Calculated properties

Formula  Symmetry  System  Method  Remark  Result  expt.
cubic Na2O  Fm-3m, No. 225  -  LAK  -  formation enthalpy -1.42 eV/atom  formation enthalpy = -414.22 kJ/mol (298.15 K)
monoclinic KPb2Cl5  P2_1/c, No. 14  -  PBEsol  it relaxed far from the starting structure  orientation-averaged shear modulus G 11.7 GPa; E (polycrystalline average) 30.6 GPa; isotropic Poisson ratio ν 0.303; c11 44.3 GPa; c12 20.6 GPa; c13 20.7 GPa  shear modulus = 11 GPa (G44, approximate), Young's modulus = 24.9 GPa (single crystal, E2, along axis 2, approximate)
L21 Ru2MnGa  -  -  LDA  -  V/N 12.6 A^3/atom  -
tetragonal GdAg2  I4/mmm, No. 139  -  RPBE  -  lattice parameter a 3.837 Å; cell parameter along the c axis 9.513 Å  a = 3.728, c = 9.296 Å (MoSi2 type, X-ray diffraction)
L12 FePt3  Pm-3m, No. 221  -  B3LYP  -  formation enthalpy -0.39 eV/atom  formation enthalpy = -82.78 kJ/mol (high-temperature direct synthesis calorimetry)
Ag2In2GeSe6  Cc  on the r2SCAN+rVV10 structure  r2SCANh  -  calculated band gap Eg 1.37 eV  optical gap = 1.55 eV (single crystal, 300 K, at fixed absorption level 300 cm-1, optical transmission)
orthorhombic MgCr2O4  Cmcm, No. 63  -  r2SCAN  -  atomization energy per atom 5.41 eV/atom  -
monoclinic BaCuB2O5  C2, No. 5  -  PBE+D3  -  lattice parameter a 6.469 Å; lattice constant b 9.193 Å; cell parameter along the c axis 4.029 Å; angle between the a and c axes 96.64 °  a = 6.485, b = 9.165, c = 3.971 Å (on the paper's own axes)
Li2In2SiS6  Cc  -  BEEF-vdW  -  calculated direct gap Eg^dir 2.18 eV  band gap = 3.61 eV
SnGeS3  P21/c  -  revPBE+D3  -  formation enthalpy -0.44 eV/atom  -
rock-salt BaO  Fm-3m  -  HSE06  -  compression modulus 76 GPa  bulk modulus = 66.2 GPa (halite, 298 K, isothermal, K' fixed at 5.7)
L21 Cu2MnIn  -  -  HSE06+D3  -  spin magnetic moment μS on the manganese atom 4.24 Bohr magnetons  -
zinc-blende AlP  -  -  HSE06+D3  -  highest Γ phonon frequency (with NAC) 521 cm-1; wavenumber of the LO mode at the zone centre 521 cm-1  zone-centre LO phonon = 62.1 meV (zincblende)
livingstonite HgSb4S8  -  -  SCAN  -  lattice parameter a 22.063 Å; lattice constant b 3.944 Å; cell parameter along the c axis 30.534 Å; angle between the a and c axes 104.43 °  -
tetragonal V5Ge3  I4/mcm, No. 140  -  PBE  -  spin magnetic moment μS on the vanadium atom 0.00 Bohr magnetons  -
tetragonal NaInTe2  I4/mcm, No. 140  after r2SCAN+rVV10 structural relaxation  HSE06  -  calculated band gap Eg 1.34 eV  -
D022 VAl3  I4/mmm, No. 139  -  PBE+D3  -  formation enthalpy -0.29 eV/atom  formation enthalpy = -111 kJ/mol (at 298 K, by calorimetry)
zircon-type HoVO4  -  -  vdW-DF-cx  -  compression modulus 143 GPa  bulk modulus = 143 GPa (powder, high-pressure X-ray diffraction in argon)
galaxite (MnAl2O4)  -  -  r2SCAN+rVV10  -  compression modulus 203 GPa  bulk modulus = 200 GPa (single crystal, Brillouin scattering)
Nb  Im-3m  -  OFR2  -  lattice parameter a 3.293 Å  a = 3.301 Å (bcc, 298 K)
orthorhombic Ca2Ge  Pnma, No. 62  -  vdW-DF2  -  formation enthalpy -0.67 eV/atom  -
YAg2  I4/mmm  -  HSE06  -  V/N 21.5 A^3/atom  -
monoclinic K2WO4  C2/m, No. 12  -  vdW-DF-cx  -  V/N 18.4 A^3/atom  volume = 18.36 Å³/atom (diffraction)
Ta4AlC3  P63/mmc  -  RPBE  -  V/N 13.1 A^3/atom  volume = 12.64 Å³/atom (293 K, diffraction)
cattierite (CoS2)  -  -  rev-vdW-DF2  -  total magnetic moment per atom 0.33 Bohr magnetons per atom  saturation moment per atom = 0.27 μB (pyrite)
orthorhombic LiMgVO4  Cmcm, No. 63  -  BLYP  of the electrons alone, at long wavelengths  refractive index 1.87; optical birefringence 0.0240  -
3C-SiC  F-43m  -  PBE0  of the electrons alone, at long wavelengths  refractive index 2.50; optical birefringence 0.000  refractive index = 2.55 (3C); SiC (phase not stated): size of the birefringence = 0.043 (visible)
monoclinic FePS3  C2/m, No. 12  -  revPBE  in its own antiferromagnetic order  total magnetic moment per atom 0.00 Bohr magnetons per atom  -
monoclinic Li2CO3  -  -  SCAN  -  V/N 9.6 A^3/atom  volume = 9.74 Å³/atom (diffraction)
cubic YbTe  Fm-3m, No. 225  -  r2SCANh  -  lattice parameter a 6.335 Å  a = 6.359 Å
orthorhombic CsYCdSe3  Cmcm, No. 63  -  B3LYP  -  V/N 34.4 A^3/atom  volume = 30.91 Å³/atom (153 K, diffraction)
fluorite CeO2  -  -  rev-vdW-DF2  -  V/N 13.4 A^3/atom  volume = 13.20 Å³/atom (diffraction)